trigonal Al2NP [P3m1, trigonal], under 4.5 GPa pressure
functional: mBEEF
remark: doubtful: the gap is so narrow that the bands may be crossed or inverted
theoretical smallest direct gap: 0.043 eV

tetragonal ordered In0.5Al0.5P [P-4m2, tetragonal], under biaxial strain of +3% in the (001) plane, other dimensions fixed
functional: evGW0@PBEsol
theoretical smallest direct gap: 2.158 eV
lab value: In0.5Al0.5P (alloy, F-43m): smallest direct gap = 2.61 eV (film, 6e+17 carriers per cm³, p-type cladding layer in laser structure, photoreflectance)

orthorhombic Bi2CsF7 [Cmmm, orthorhombic], under 2.5 GPa pressure
functional: PBEsol
theoretical smallest direct gap: 3.707 eV

tetragonal P2SrZn2 [I4/mmm, tetragonal]
functional: HSE06
theoretical smallest direct gap: 1.365 eV
lab value: P2SrZn2 (P-3m1): smallest direct gap = 1.89 eV (powder, diffuse reflectance)

ZnCdSSe [Cm], at 1 GPa
functional: evGW@r²SCAN
theoretical smallest direct gap: 2.631 eV
lab value: Cd0.5Zn0.5S0.5Se0.5 (wurtzite, P63mc): band gap = 2.43 eV (film, 300 K, optical transmission)

tetragonal As4Cd2GeSi [I-4, tetragonal], under 3 GPa pressure
functional: HSE06
theoretical smallest direct gap: 1.209 eV

bcc sulphur hexafluoride
functional: DD-RSH-CAM
theoretical smallest direct gap: 15.71 eV

CaC2 [P42/mnm]
functional: HSE06
theoretical smallest direct gap: 3.481 eV

trigonal Ir2P2Sr [P3_221, trigonal]
functional: PBE0-1/3
theoretical smallest direct gap: 1.500 eV

triclinic CuInSeSnTe3 [P1, triclinic]
functional: HSE06
theoretical smallest direct gap: 1.175 eV

trigonal ordered ZnS0.875Se0.125 [P3m1, trigonal]
functional: r²SCAN
theoretical smallest direct gap: 2.192 eV

Mg5ZnS2Te4 [P3m1]
functional: HSE06
theoretical smallest direct gap: 2.505 eV

tetragonal Br2ORb4 [I4/mmm, tetragonal]
functional: HSE06
theoretical smallest direct gap: 1.733 eV

LuAlTa2O8 [P2/m]
functional: RS-DDH
theoretical smallest direct gap: 4.437 eV

CuPt-ordered Ga2PAs [R3m], +0.5% biaxial strain in the (0001) plane
functional: HSE06
theoretical smallest direct gap: 1.827 eV
lab value: GaP0.5As0.5 (alloy, F-43m): smallest direct gap = 2.04 eV (polycrystal, 1e+17 carriers per cm³, 300 K, electroreflectance)

triclinic calcium pyrovanadate [P-1, triclinic], under biaxial strain of +2% in the (001) plane, other dimensions fixed
functional: HSE06
theoretical smallest direct gap: 4.491 eV
lab value: unstrained Ca2V2O7 (P-1): band gap = 2.67 eV (powder, UV-visible absorption edge)

monoclinic Br5ILi2Te [Cm, monoclinic], +2% strain along [100], no Poisson relaxation
functional: rVV10
theoretical smallest direct gap: 1.787 eV

orthorhombic zinc gallate [Cmcm, orthorhombic], in the ZnAl2O4 lattice
functional: PBEsol+D3
theoretical smallest direct gap: 2.830 eV

orthorhombic ordered Cd0.5Zn0.5O [Pmc2_1, orthorhombic]
functional: HSE06
theoretical smallest direct gap: 1.582 eV

rhombohedral Ge2N4Si [R3m, rhombohedral]
functional: HSE06
theoretical smallest direct gap: 3.301 eV

wurtzite indium(III) phosphide [P6_3mc, hexagonal], biaxially strained by -3% in the (10-10) plane
functional: GW (G0W0 from r²SCAN)
theoretical smallest direct gap: 1.574 eV
lab value: InP (P63mc): band gap = 1.42 eV (nanostructure, 300 K, photoluminescence)

rhombohedral Al3GaInN5 [R3m, rhombohedral], biaxially strained by +3% in the (0001) plane
functional: HSE06
theoretical smallest direct gap: 2.491 eV

rhombohedral CuS2Sc [R-3m, rhombohedral]
functional: HISS+SOC
theoretical smallest direct gap: 3.750 eV
lab value: CuS2Sc (P3m1): smallest direct gap = 2.3 eV (optical absorption)

rhombohedral hafnium disulphide [R-3m, rhombohedral], +1% [0001] uniaxial strain
functional: evGW0@PBEsol
theoretical smallest direct gap: 3.307 eV

orthorhombic MgPb2SSe2 [Imm2, orthorhombic]
functional: HSE06
theoretical smallest direct gap: 1.672 eV

4H-tin(IV) sulfide
functional: r²SCAN+rVV10
theoretical smallest direct gap: 1.851 eV
lab value: SnS2 (CdI2 type (C6), P-3m1): smallest direct gap = 2.88 eV (direct transition, optical absorption)

3R-cuprous aluminate, biaxially strained by +1% in the (10-10) plane
functional: HISS
theoretical smallest direct gap: 4.676 eV

Pb2Zn4S5Se [R3m]
functional: SCAN0
theoretical smallest direct gap: 2.328 eV

tetragonal ordered Sn2.5Ge0.5C2 [I-4, tetragonal]
functional: LMBJ
theoretical smallest direct gap: 0.714 eV

tetragonal AlGa2InP4 [P-42m, tetragonal], in the InGa2AlAs4 lattice
functional: DD-RSH-CAM
theoretical smallest direct gap: 1.655 eV

wurtzite boron phosphide, -0.8% [0001] uniaxial strain
functional: CAM-B3LYP
theoretical smallest direct gap: 6.576 eV
lab value: BP (F-43m): smallest direct gap = 4.25 eV (film, photo- and electroreflectance)

β-silicon carbide, biaxially strained by +0.5% in the (111) plane
functional: CAM-B3LYP
theoretical smallest direct gap: 9.093 eV
energy relative to the unstrained cell: 0.921 meV/atom
mean in-plane stress, positive in tension: 3.142 GPa
lab value: unstrained SiC (cubic, F-43m): smallest direct gap = 6.0 eV (300 K)